tetragonal SiSe2 (110) [I-42d, no. 122] (6.0 Å film) was studied in AM05, where its ionisation energy equals 6.07 eV.

Within HSE06, the (11-20) surface of YScInN3 [P3m1] (8.4 Å film) is found to have an ionisation energy of 3.95 eV.

Within HSE06@PBE, a slab model of the (001) surface of MgTe (about 12 Å thick, with S for the outermost Te) is found to have an ionisation energy of 5.10 eV.

Within RPBE, orthorhombic Sc4AlInN6 (010) [Cmmm, no. 65] (6.7 Å film) is found to have an ionisation energy of 3.52 eV.

Within LDA, a slab model of the (11-20) surface of InGaSb2 (about 9 Å thick, with As for the outermost Sb) is found to have an ionisation energy of 5.00 eV.

Within PBE0@PBE, the (0001) surface of α-quartz GeO2 [P3221] (5.7 Å film) is found to have an ionisation energy of 9.89 eV.

rhombohedral Al5PAs3Sb (11-20) [R3m, no. 160] (4.0 Å film) was studied in LDA, where its ionisation energy equals 5.65 eV.

Within WC, chalcopyrite AgInTe2 (110) (9.1 Å film) is found to have an ionisation energy of 5.20 eV.

Within r²SCAN+D4, trigonal GaAlAs2 (11-20) [P3m1, no. 156] (16.0 Å film) is found to have an ionisation energy of 5.36 eV.

Within PBEsol, chalcopyrite CuGaSe2 (110) (5.9 Å film) is found to have an ionisation energy of 5.32 eV.

The (111) surface of Cu2O [Pn-3m] (4.9 Å film) was studied in PBE+D3, where its ionisation energy equals 5.17 eV. As measured, it has an ionisation energy of 5.54 eV (cuprite, simple cubic, (111) face, 300 K, photoemission with 6 eV laser light).

Within r2SCAN, a 2D slab of rhombohedral MoS2 (2 layers) (remark: doubtful) is found to have an ionisation energy of 5.60 eV. As measured, MoS2 (2H monolayer, P63/mmc) has an ionisation energy of 6.02 eV (monolayer, UPS).

orthorhombic In2AlP2As (100) [Imm2, no. 44] (8.3 Å film) was studied in PBE, where its ionisation energy equals 5.34 eV.

The (11-20) surface of CuPt-ordered Ga2PAs [R3m] (4.0 Å film) was studied in PBE+D3(BJ), where its ionisation energy equals 5.44 eV.

Within rev-vdW-DF2, a 2D slab of α-SnSe [Pnma, no. 62] (1 layer) is found to have an ionisation energy of 4.49 eV. As measured, SnSe (orthorhombic (GeS-type, Pnma)) has an ionisation energy of 4.92 eV ((100) face, XPS secondary cut-off).

Within PBE, rock salt SrS (110) (8.6 Å film) is found to have an ionisation energy of 4.21 eV.